DFT results

1. La₂PtO₂ in P-3m1: DFT (r2SCAN) E_form -2.78 eV/atom
2. Rb₂ScInO₄ in R-3m: DFT (r2SCAN) E_form -2.33 eV/atom
3. Li₂LaI₃ in R-3m: r2SCAN+rVV10 E_form -1.31 eV/atom
4. Ni₂RhCdN in P4/mmm: DFT (r2SCAN) E_form -0.05 eV/atom
5. Na₂Au in I4/mmm: DFT-PBE E_form -0.22 eV/atom
6. D023 HfAl₃ in I4/mmm: DFT-PBEsol E_form -0.41 eV/atom [measured: formation enthalpy -148 kJ/mol (give or take 0.021, at 300 K, by direct drop calorimetry)]
7. Bi₂Si₂O₇ in C2/m: BEEF-vdW E_form -2.10 eV/atom
8. CoSc₃O₆ in R3: r2SCAN+rVV10 E_form -3.19 eV/atom
9. LiI₃ in R32: r2SCAN+D4 E_form -0.56 eV/atom
10. BiClF₂ in R3m: r2SCAN+rVV10 E_form -2.15 eV/atom
11. AcGeSb in Cmcm: r2SCAN+rVV10 E_form -0.89 eV/atom
12. ullmannite-type IrSbSe: DFT (r2SCAN) E_form -0.55 eV/atom